DFT results

- spinel CdFe2O4: r²SCAN+U maximum magnetic moment on an individual atom 4.02 μB, μ_0M_s 0.00 T, lowest energy among non-FM spin configurations, referenced to FM -19 meV per magnetic atom
- KSrBi [P4/nmm]: r2SCAN E_f -0.8 eV per atom
- ZnTiN2 [P3m1]: r²SCAN, on the structure from HSE06, of the electrons alone, at long wavelengths r2SCAN refractive index 3.258, birefringence Δn (r2SCAN) 0.473
- HfAl [Pm-3m]: r2SCAN V/N 19 Å³/atom
- Tm2In [I4/mcm]: r2SCAN V/N 29 Å³/atom; vs lab value: Tm2In (P63/mmc): volume 26.58 Å³/atom (diffraction)
- CeIrSi [Pnma]: r2SCAN E_f -1.0 eV per atom
- Ba2SrI6 [P-6]: HSE06 calculated minimum direct band gap 4.01 eV
- Sr2HfSe4 [Pbam]: HSE06 calculated minimum direct band gap 1.82 eV
- ThTiF8 [Pm]: r²SCAN+rVV10 mass density 4.73 g cm⁻³, signed distance to the hull of all other phases (positive above) 46 meV per atom, cohesive energy of the solid 5.84 eV per atom
- Sc3Zr3FeSb2 [P-62m]: PBEsol mass density 6.26 g cm⁻³, DOS(E_F) 1.59 per eV per atom
- BeHfN2 [P3m1]: HSE06 calculated minimum direct band gap 3.88 eV
- KCo2SeS [I4mm]: r2SCAN mass density 4.54 g cm⁻³, cohesive energy of the solid 3.82 eV per atom, DOS(E_F) 0.41 per eV per atom
- Rb2KFeF6 [I4/m]: r²SCAN+U V/N 17 Å³/atom; vs lab value: Rb2KFeF6 (Fm-3m): volume 17.44 Å³/atom (293 K, diffraction)
- BaZn2Ge2 [I4/mmm]: r2SCAN mass density 6.35 g cm⁻³, cohesive energy of the solid 2.99 eV per atom, DOS(E_F) 0.155 per eV per atom
- BeIF [Cmc2_1]: HSE06+D3 E_f -2.0 eV per atom
- In3TaS4 [I-43m]: r2SCAN net magnetic moment μ 0.0 μ_B/atom